DFT results

According to vdW-DF3-opt2, rhombohedral TlBiO3 [R-3, No. 148] has an enthalpy of formation of -0.9 eV/atom.
According to r²SCAN, LuMg2Ni [Cmcm] has a volume of 21 Å³ per atom.
At the the study of adsorption in HSE06+D4 (starting from r2SCAN+rVV10's structures) level, the monoclinic NaCuReCl6 (101) surface [P2_1, No. 4] (slab: large) shows a CO adsorption energy (HSE06+D4) of -0.69 eV.
According to r²SCAN, Zr6CN5 [C2/m] (remark: 100% if the elements aren't told apart) has a dominant facet family's share of the equilibrium crystal shape (ECS) area of 67 %.
At the r²SCAN level, orthorhombic U3As5S [Pmmn, No. 59] shows a largest atomic magnetic moment of 2.12 μ_B and an absolute spin polarisation at the Fermi level of 0.00 %.
According to r²SCAN, the monoclinic Li2SrCaMgSiN4 (101) surface [P2_1/m, No. 11] has a surface formation energy of 0.8 J/m2.
At the HSE06 level, defect chalcopyrite HgAl2S4 shows a calculated VBM–CBM gap of 3.2 eV.
At the r²SCAN level, tetragonal HfZr2S [P4_2/n, No. 86] shows a volume of 19 Å³ per atom.
At the r²SCAN level, monoclinic Na3Bi2O6 [P2/c, No. 13] shows a bulk modulus B of 64 GPa.
At the r2SCAN+rVV10 level, trigonal gold [P-3m1, No. 164] shows a D_calc of 17.57 g/cc, a ΔE vs. competing phases of 106 meV per atom, a cohesive energy of 3.71 eV/atom and a DOS at the Fermi level of 0.29 per eV per atom. When Au (fcc, Fm-3m) is measured, the cohesive energy is 3.81 eV per atom. When Au (native gold, Fm-3m) is measured, the density is 19.3 g/cm³.
According to band alignment in G0W0 (on r2SCAN's bands), the triclinic Ca2Y2HfSi3O13 (010) surface [P-1, No. 2] has an IP (G0W0, most stable surface) of 7.89 eV and an EA (G0W0, most stable surface) of -0.13 eV.
At the r2SCAN+U+rVV10 level, the triclinic iron(II) oxide (001) surface [P-1, No. 2] shows a surface formation energy of 1.1 J/m2.
At the r2SCAN+rVV10 level, tetragonal Na6TaSbS8 [P-4, No. 81] shows a shear modulus G of 7 GPa and a Young's modulus of elasticity of 19 GPa.
At the r²SCAN level, the tetragonal trinickel phosphide (110) surface [I-4, No. 82] (ISPIN = 1) shows an E_vac − EF of 4.8 eV.
At the r²SCAN level, monoclinic Zr6C5N [C2/m, No. 12] shows a bulk modulus B of 237 GPa.
According to r2SCAN+U, Ni2GeO4 [Fd-3m] has a magnetic moment per atom of 0.0 μB/atom.
According to r²SCAN, monoclinic MgFeSi2Te2 [C2/m, No. 12] has a volume of 20 Å³ per atom.
According to r²SCAN, Tc2AlGe3 [Amm2] has a shear modulus G of 114 GPa and a Young's modulus of elasticity of 283 GPa.
According to r²SCAN, Au2Zr5N4 [P-3m1] has an enthalpy of formation of -1.5 eV/atom.
At the HSE06 level, monoclinic Cs3NaPt2Te6 [C2/m, No. 12] shows a calculated VBM–CBM gap of 0.9 eV.
At the r2SCAN+rVV10 level, monoclinic LiCuCdSiSe2S2 [C2, No. 5] shows a shear modulus G of 23 GPa and a Young's modulus of elasticity of 61 GPa.
At the r²SCAN level, the monoclinic Sr4ON (102) surface [P2/m, No. 10] shows a surface formation energy of 0.7 J/m2.
According to r²SCAN, orthorhombic BaSr2O3 [Immm, No. 71] has a D_calc of 5.38 g/cc, a ΔE vs. competing phases of 25 meV per atom and a cohesive energy of 5.24 eV/atom.
According to the study of doping limits (r2SCAN+rVV10, against HSE06's band edges), K4PbSnGe2 [I-4] has a lowest Fermi level attainable by p-type doping, referenced to the VBM of -0.46 eV and an n-type doping limit below the conduction band minimum of -0.28 eV.
According to r2SCAN+rVV10, trigonal Sb6As8Te21 [P31c, No. 159] has a volume of 32 Å³ per atom.
At the r²SCAN level, the tetragonal Cu6SnWS8 (101) surface [P-4m2, No. 115] shows a surface formation energy of 0.5 J/m2.
At the DD-RSH-CAM with spin-orbit coupling level, triclinic Mg2Hg8SeS9 [P1, No. 1] shows a calculated difference between the lowest direct and fundamental band gaps (E_dir − Eg) in DD-RSH-CAM of 0.16 eV.
At the r2SCAN+rVV10 level, tetragonal LaSbSe [P4/nmm, No. 129] shows a volume of 28 Å³ per atom.
According to r²SCAN, the orthorhombic CsBa2Au5 (010) surface [Cmcm, No. 63] has a surface formation energy of 0.1 J/m2.
At the r²SCAN level, orthorhombic BaLaCuTe3 [Cmcm, No. 63] shows a D_calc of 5.90 g/cc, a ΔE vs. competing phases of -16 meV per atom and a cohesive energy of 4.31 eV/atom.
At the r²SCAN level, the orthorhombic Ca3IrN (110) surface [Cmcm, No. 63] shows a surface formation energy of 0.7 J/m2.
At the r2SCAN+rVV10 level, tetragonal RbZn4As3 [P4/mmm, No. 123] shows a volume of 22 Å³ per atom. Experimentally, it has a volume of 22.52 Å³/atom (200 K, diffraction).